First-principles data

ScZr₃N (Pmn2₁, No. 31) by r²SCAN => crystal density 5.68 g/cc, decomposition energy ΔEd (compound minus competing phases) 63 meV per atom, atomisation energy per atom 5.99 eV per atom, DOS at EF 0.65 per eV per atom
Cu2Ga2SeS3 (C2), (110) surface by r²SCAN => surface energy σ 0.5 J/m2
YHf3 (Pm-3m) by r²SCAN => K0 78 GPa
strontium selenite (SrSeO₃) (P2₁/m, No. 11) by HSE => formation energy -1.9 eV per atom; vs experiment: SrSeO3 (phase not stated): formation enthalpy = -250.4 kcal/mol, or -2.172 eV/atom (298 K)
strontium bismuth niobium oxide (SrBi₂Nb₂O₉) (Cmc2₁, No. 36), (110) slab by r²SCAN => r2SCAN molecular adsorption energy of H₂ -0.11 eV
LiCoAsO4 (Pnma) by r2SCAN+U => maximum on-site magnetic moment 2.61 Bohr magnetons, magnetization 0.00 T, FM stabilisation energy against the most favourable competing order -13 meV per magnetic atom
Ga₂AlAsTe₃ (P1, No. 1) by DD-RSH-CAM with spin-orbit coupling => theoretical Eg 1.6 eV
(110) BaIr₂Si₂ surface (P2₁/c, No. 14) by RPBE (remark: on (110), next to Ir) => Ea(CH₄(g) dissociative adsorption, RPBE) 0.991 eV, RPBE transition-state energy for CH₄ dissociation 0.99 eV
YAg (Pm-3m) by r²SCAN => formation energy -0.3 eV per atom; vs experiment: formation enthalpy = -53.6 kJ/mol
Hf₃ZrO₈ (P-4m2, No. 115), neutral v_O center by r²SCAN => change in net magnetic moment per vacancy 0.00 Bohr magnetons
GeSiSe₃ (P2₁/c, No. 14) by vdW-DF3-opt2 => crystal density 4.46 g/cc, decomposition energy ΔEd (compound minus competing phases) 23 meV per atom
rutile ZnF2 (P42/mnm) by r²SCAN => theoretical Eg 4.3 eV; vs experiment: band gap = 7.0 eV
(10-11) Zr₂TaFe₈Al surface (R3m, No. 160) by r²SCAN (remark: on the Fe3Al side of (10−11), with the saddle 0.34 eV below the gas) => DFT-r2SCAN reaction barrier for NH₃ dissociation starting from the free molecule and clean surface 0.00 eV
Ta₂Nb₃C₄F (Cm, No. 8), NSP calculation by r²SCAN => V/N 12 A^3/atom
(101) MgGaAlSe₄ surface (I-4, No. 82) by r²SCAN (remark: may be polar) => surface energy σ 0.5 J/m2
magnesium zirconium trioxide (MgZrO₃) (R3c, No. 161), start: r²SCAN by G0W0 from r2SCAN => min. Eg^dir (G0W0, r2SCAN start) 7.22 eV, r2SCAN-based G0W0 direct–fundamental gap difference 0.00 eV
rock-salt SnTe (Fm-3m), no spin by r2SCAN+rVV10 => theoretical Eg 0.0 eV; vs experiment: SnTe (rock salt, Fm-3m): band gap = 0.18 eV
RhZn8Si7Sb16 (I-4), (001) surface by GGA-PBEsol => surface energy σ 0.6 J/m2
InSn4Bi (C2/m) by r2SCAN+rVV10 => magnetization M 0.0 μB per atom
LiMg3Rh2 (Fd-3m), (100) surface by r²SCAN => surface energy σ 1.3 J/m2
Mg₂CoV₂O₈ (Cmce, No. 64), neutral Va_O center, under oxygen-rich conditions by r2SCAN+U => E_form 5.0 eV
DySnSbO₆ (P312, No. 149) by HSE (remark: 4f levels left out) => theoretical Eg 4.9 eV
(103) Ti₂Ru surface (I4/mmm, No. 139) by r²SCAN => electron work function 4.5 eV
Ag₅Au₂ (C2/c, No. 15), dilute Cu impurity by r²SCAN => solution energy of Cu 0.30 eV, copper solution energy E_sol at saturation 0.30 eV, lattice volume change per dissolved copper atom -5.3 Å3, binding energy between a vacancy and a solute Cu atom -0.02 eV